DFT results

r2SCAN+D3(BJ) run on orthorhombic C5H3Cl2N [Fmm2, #42] finished: computed band gap = 3.94 eV
HSE06 run on cubic Sr2TiOsO6 (strontium titanium osmium oxide) [Fm-3m, #225] finished: computed band gap = 0.00 eV
HSE06 run on rhombohedral ordered Rb0.8K0.2H [R-3m, #166] finished: computed band gap = 4.00 eV
PBEsol run on orthorhombic La2RhCuGe4 (lanthanum rhodium copper germanide) [Amm2, #38] finished: computed band gap = 0.00 eV
HSE06 run on trigonal MgCdZn4Se6 (magnesium cadmium zinc selenide) [P3m1, #156], -0.75% uniaxial strain along [1-100] finished: computed band gap = 1.97 eV
PBEsol0 run on β-InSe [P63/mmc], +1% biaxial strain in the (0001) plane finished: computed band gap = 1.45 eV; vs lab value: InSe (P63/mmc): band gap = 1.34 eV (as the energy of the lowest free exciton, at 17 K, by optical absorption, on a single crystal)
r2SCAN50 run on orthorhombic Bi2TeO6 [Cmce, #64], -3% biaxial strain in the (100) plane, other dimensions held finished: computed band gap = 6.06 eV
DD-r2SCANH run on monoclinic C10H4N2S2 [P2_1/c, #14], +2% biaxial strain in the (010) plane finished: computed band gap = 3.81 eV
r2SCAN run on PtCu3Al6 [P3m1], +1.2% biaxial strain in the (0001) plane finished: computed band gap = 0.00 eV
HSE06 run on RuCo2NiAl4 [P4/mmm], -2.4% biaxial strain in the (100) plane finished: computed band gap = 0.00 eV
HISS run on rhombohedral Pd-In compound Pd6In [R-3, #148] finished: computed band gap = 0.00 eV
HSE12s run on rhombohedral Y6WO12 (yttrium tungsten oxide) [R-3, #148] finished: computed band gap = 4.80 eV